At the DFT-r2SCAN level, tetragonal C$_2$La$_3$Si$_2$ in I4/mmm shows a bulk modulus of 77 GPa.

At the DFT-PBEsol level, tetragonal ordered Ba$_{0.5}$Sr$_{0.5}$HfO$_3$ in P4/mmm (remark: doubtful) shows a hole mass (harmonic mean over directions) of 1.207 m_e.

According to MS-PBEl, tetragonal Hf$_5$Zn intermetallic in P4/mmm has a formation energy of -0.05 eV/atom.

At the DFT-r2SCAN level, tetragonal Ta$_2$Ru$_4$CuNi intermetallic in P4/mmm shows a density of states within about 0.2 eV of the Fermi level of 0.718 states/eV per atom.

At the DFT-PBEsol level, In3Ga5As8 in R3m (R3m order with 25% unlike pairs) shows a formation energy of -0.24 eV/atom.

At the MS1 level, trigonal BePb$_5$S$_3$Se$_3$ in P3m1 (remark: doubtful: it includes the strain energy of another functional's geometry) shows a formation energy of -0.37 eV/atom.

At the WC level, L12 PdCu3 in Pm-3m (-2% uniaxial strain along [111]) shows a volume of 12.3 Å³/atom. Experimentally, unstrained PdCu3 (Pm-3m) has a volume of 12.56 Å³/atom (diffraction).

At the DFT-r2SCAN level, hexagonal barium ruthenate (BaRuO$_3$) in P6$_3$mc (under biaxial strain of -3% in the (10-10) plane) shows a density of states within about 0.2 eV of the Fermi level of 0.730 states/eV per atom, an energy relative to the unstrained cell of 17.07 meV/atom and a mean in-plane stress, positive in tension of -6.436 GPa.